First-principles data

(11-20) InYAl<sub>2</sub>N<sub>4</sub> surface (P3m1), 8.5 Å film by PBE0@PBE -> electron affinity 2.50 eV
Zr<sub>3</sub>Cu<sub>2</sub>Pd<sub>2</sub>Si<sub>2</sub> (Amm2) by DFT (r2SCAN) -> density of states within about 0.4 eV of the Fermi level 0.418 states/eV per atom
zinc telluride, thin (10-10)-oriented layer, about 7 Å thick, with O for the outermost Te by DFT (PBEsol) -> mean distance to the nearest neighbour 2.135 Å, height between the outermost atoms 3.143 Å, distance from a replaced site to the nearest atom of the rest of the film 1.870 Å
CoPt<sub>3</sub>Ni<sub>2</sub> (P4/mmm) by EAM (force field) (remark: without LO-TO splitting) -> highest zone-center phonon frequency 245 cm-1
PbSnI<sub>6</sub> (R3) by r²SCAN+D3(BJ) -> mean electron effective mass 0.89 m_e
In2Al2P3As (Amm2), neutral As-on-Al antisite (next to 4 P), 32-atom cell, from the pure elements by DFT (PBEsol) (remark: doubtful: it includes the strain energy of another functional's geometry) -> formation energy 2.34 eV
ordered Sc<sub>0.75</sub>Ga<sub>0.25</sub>N (Pm-3m) by PET-OMAD-S (machine-learned potential) -> formation energy -1.56 eV/atom
LaMn<sub>2</sub>Ge (R-3m) by DFT (PBEsol) -> calculated band gap 0.00 eV
SrCu<sub>2</sub>Sb<sub>2</sub> (P4/nmm) by DFT (r2SCAN) -> density of states within about 0.4 eV of the Fermi level 0.285 states/eV per atom
(11-20) yttrium scandate surface (R3c), 11.1 Å film by DFT (LDA) -> ionization energy 6.26 eV
CoCu (P-6m2) by DFT (PBE) -> net magnetic moment 0.79 μB/atom
(001) tetragonal rutile vanadium dioxide surface, 4.3 Å film by DFT (LDA) -> work function 5.32 eV; vs observed: VO2 (P21/c): work function 4.81 eV
double perovskite BYNO by DFT (PBE) -> volume 15.4 Å³/atom; vs observed: volume 14.99 Å³/atom (diffraction)
TiSnS4 (Imma), (110) surface, 5.0 Å film by DFT (LDA) (remark: doubtful: it includes the strain energy of another functional's geometry) -> surface energy 0.45 J/m2
WMoReS6 (Cm), sheet, 1 layer by optB88-vdW -> work function 4.44 eV
(110) ordered Hf<sub>1.5</sub>Ti<sub>0.5</sub>CN surface (P4mm), 6.8 Å film by DFT (PBE) -> density of states within about 0.2 eV of the Fermi level 0.254 states/eV per atom
cobalt (Fm-3m) by WC -> net magnetic moment 1.64 μB/atom; vs observed: saturation moment per atom 1.7 μB (fcc, approximate value)
(010) aluminum niobate surface (Pbcn), 11.3 Å film by DFT (r2SCAN) -> ionization energy 7.10 eV
(11-20) PbSn surface (R-3m), 10.2 Å film by DFT (PBEsol) -> density of states within about 0.2 eV of the Fermi level 0.549 states/eV per atom
(0001) rh-indium(III) oxide surface, 7.3 Å film by PBE+D3(BJ) (remark: doubtful: it includes the strain energy of another functional's geometry) -> surface energy 1.35 J/m2
sulfur (P3<sub>1</sub>21), Br on a lattice site (Br<sub>S</sub>), 1 in 27 by DFT (PBE) -> mean distance from the doped site to its 2 nearest neighbours 2.543 Å, change in volume per atom 18.41 %
(11-20) ordered Ga<sub>0.5</sub>Al<sub>0.5</sub>P surface (R3m), 5.8 Å film by DFT (PBE) -> surface energy 0.87 J/m2
Mo<sub>5</sub>Ge<sub>3</sub> (I4/mcm), As replacing Ge (As<sub>Ge</sub>) (next to 2 Ge and 8 Mo), 8.33% As by DFT (PBE) -> density of states within about 0.4 eV of the Fermi level 0.710 states/eV per atom
ordered Sn<sub>0.75</sub>Si<sub>0.125</sub>Ge<sub>0.125</sub>O<sub>2</sub> (Pmmm) by MACE-MPA-0 (machine-learned potential) -> formation energy -1.88 eV/atom